Computed values

Task: estimate the r2SCAN+rVV10 result for CrTc2O8 [C2/m].
Answer: calculated Eg (monolayer) 0.00 eV

Task: estimate the r²SCAN result for the stannite Cu₂MnSnSe₄(103) surface (Se-terminated, with Mn beneath, from the bulk band edges).
Answer: electron affinity χ 5.51 eV

Q: What does r2SCAN with HSE06 band edges give for O on N's site in Ba3NF3 [P21/m] (in equilibrium with the phases into which the crystal would decompose)?
A: The E_form at the VBM (q = +1) is -1.29 eV and the E_form at the VBM (q = 0) is 0.97 eV.

Task: estimate the r²SCAN result for Cu₂As [P4/nmm].
Answer: average volume per atom 14.0 Å³/atom
In experiments on it, the volume is 14.21 Å³/atom (diffraction).